Computed values

SevenNet-l3i5 (machine-learned potential) gives ScAlO3 (space group No. 161) (remark: without LO-TO splitting) a top zone-centre optical mode of 683 cm⁻¹.
PET-OMat-S (machine-learned potential) gives tetragonal SiS2 (space group I-42d) an atomic volume of 23.3 Å3/atom. Measurements on it find a volume of 21.34 Å³/atom (diffraction).
HSE06@PBE predicts that α-GeTe(11-20) surface (10.4-Å-thick slab) has a theoretical VBM–CBM gap of 0.80 eV. When bulk GeTe (R3m) is measured, the optical gap is 0.5 eV.
PET-OMAD-S (machine-learned potential) gives V_C⁰ in NbC (space group No. 139) (in-plane strain: +1.6% biaxial, plane: (001), cell size: 32 atoms, μ_Nb at the Nb-rich limit) an E_f of -1.30 eV.
vdW-DF predicts that hexagonal Laves phase YOs2(10-10) surface (9.1-Å-thick slab) has an electron work function of 2.57 eV.
DFT (r2SCAN) gives ordered Hf0.5Zr0.5C (space group No. 123) a density of electronic states g(E) within roughly 0.4 eV on either side of the Fermi level of 0.132 states/eV per atom.
DFT-PBEsol gives Mg6SiSnGe (space group No. 44) (remark: doubtful: the gap is so narrow that the bands may be crossed or inverted) a theoretical VBM–CBM gap of 0.02 eV.
DFT (r2SCAN) predicts that the (11-20) surface of Li2F (space group P-3m1) (7.2 Å film) (remark: doubtful: it includes the strain energy of another functional's geometry) has a surface energy per unit area of 0.50 J/m^2.